According to r2SCAN, BaSr2Zn (space group P4mm) has a resistivity from phonons at 300 K (in the basal plane) of 50.13 μΩ cm, a resistivity from phonons at 300 K (along c) of 39.88 μΩ cm, an electron-phonon coupling constant λ of 0.371 and an electrons' mean free path at 300 K of 6.897 nm.
According to HSE06, cubic SrAlO3 (space group #221) ([110]–[001] shear strain: +3%) has a density of states within about 0.2 eV of the Fermi level of 0.469 states/eV per atom, an energy relative to the unstrained cell of 2.490 meV/atom and a shear stress of 2.519 GPa.
According to r2SCAN, V2Cu3Ir3 (space group P-6m2) has a computed band gap of 0.00 eV.
According to r2SCAN, cubic MnPd2Pb (space group #225) (biaxial ε∥ = +2.4%, (001) plane) (remark: doubtful) has an energy relative to the unstrained cell of 1.820 meV/atom.
According to r2SCAN, tetragonal Hg2GeSiAs4 (space group #82) (-1% axial strain in the [001] direction) has a computed band gap of 0.00 eV.
According to LDA, SnTe (space group P3m1) has a formation energy of -0.16 eV/atom. Experimentally, SnTe (Fm-3m) has a formation enthalpy of -14.5 kcal/mol, or -0.314 eV/atom (298 K).
At the r2SCAN level, orthorhombic yttrium monoaluminate (space group #62) shows a lowest optical phonon at the zone centre (negative if imaginary) of 130.3 cm⁻¹, a mean electronic relative permittivity of 3.845 and a long-wavelength refractive index (mean over directions) of 1.961. Measurements on it find an electronic permittivity of 3.677 (orthorhombic distorted perovskite (Pbnm), single crystal, along a, 300 K, spectroscopic ellipsometry) and a refractive index of 1.95.
According to DD-r2SCANH, trigonal strontium aluminosilicate (space group #147) has a computed band gap of 9.06 eV.
According to GAM, GaAlB2P4 (space group Pm) has a hole mass (harmonic mean over directions) of 0.336 m_e.
At the HSE06 level, tetragonal Mo4C3 (space group #139) shows a computed band gap of 0.00 eV.
At the r2SCAN level, cubic Mo3Cr (space group #223) shows a volume of 14.8 Å³/atom.
According to MS-PBEl, orthorhombic Ta5Rh (space group #65) has a density of states within about 0.2 eV of the Fermi level of 0.735 states/eV per atom.
At the LDA level, orthorhombic Si3Se4 (space group #55) (remark: doubtful: it relaxed to a cell whose proportions differ from the given one's by over 8%) shows a volume of 20.0 Å³/atom.
According to PBEsol, monoclinic Pb3S2BrCl (space group #8) has a lattice constant a of 13.84 Å, a lattice constant b of 4.168 Å, a lattice constant c of 7.805 Å, a density of 6.043 g/cm³, a mean distance to the nearest neighbour of 2.836 Å and a β of the conventional cell of 102.2 °.
According to MS2, Y2CuPd (space group Fm-3m) has a computed band gap of 0.00 eV.
According to LDA, tetragonal Sr2H2BrI (space group #99) has a lowest optical phonon at the zone centre (negative if imaginary) of 76.37 cm⁻¹, a mean electronic relative permittivity of 4.545, a long-wavelength refractive index (mean over directions) of 2.132 and a birefringence (extraordinary less ordinary index) of 0.021.